formula  space group  case  functional  remark  result  observed
CH2ClI  Pna21  +1% biaxial strain in the (001) plane  HSE06+D3(BJ)  -  volume 19.7 Å³ per atom  unstrained CH2ClI (Pna21): volume = 20.71 Å³/atom (180 K, diffraction)
Al7P6Sb  Cm  -  GW (G₀W₀@HSE06)  -  calculated band gap 1.51 eV  -
Ga3Al5N4As4  #8  -  hybrid DFT (HSE06)  -  formation energy -0.25 eV per atom  -
Cd3Zn4Te7  Cm  -  hybrid DFT (HSE06)  -  formation energy -0.60 eV per atom  -
NbFeSr2O6  #12  -  DFT (LDA)  not the ground state  net magnetic moment 0.14 μB per atom  -
AlRuSr2O6  #225  +2% equibiaxial strain in (001)  PBEsol+DMFT  not the ground state  calculated band gap 0.97 eV  -
GaAlCuLiSe4  #40  -  PBEsol+D3(BJ)  -  mean electron effective mass 0.11 electron masses  -
GaInAg2Sr12  #65  -  DFT (r2SCAN)  -  density of states within about 0.4 eV of the Fermi level 0.891 states/eV per atom  -
Al4GaAsSb4  #44  pressure: 3 GPa  revTPSS  -  calculated smallest direct gap 0.791 eV  -
Ba3PbS4  P4/mmm  -  WC  -  mean electron effective mass 0.25 electron masses  -
Mo2VTi2  #166  -  vdW-DF3-opt2  -  density of states within about 0.2 eV of the Fermi level 1.294 states/eV per atom  -
PbAlAgTe4  #82  -  BEEF-vdW  -  formation energy -0.20 eV per atom  -
RuScRb2O6  #225  using the K2ScRuO6 cell parameters  MS0  -  density of states within about 0.2 eV of the Fermi level 0.430 states/eV per atom  -
LiFeBr2I2  C2  -  DFT (PBEsol)  -  volume 33.6 Å³ per atom  -
Ta5B6  Cmmm  -  r²SCAN-L  -  calculated band gap 0.00 eV  -
Ru12YB6  #166  -  MACE-MPA-0 (machine-learned potential)  -  lowest optical phonon at the zone centre (negative if imaginary) 72.16 cm⁻¹  -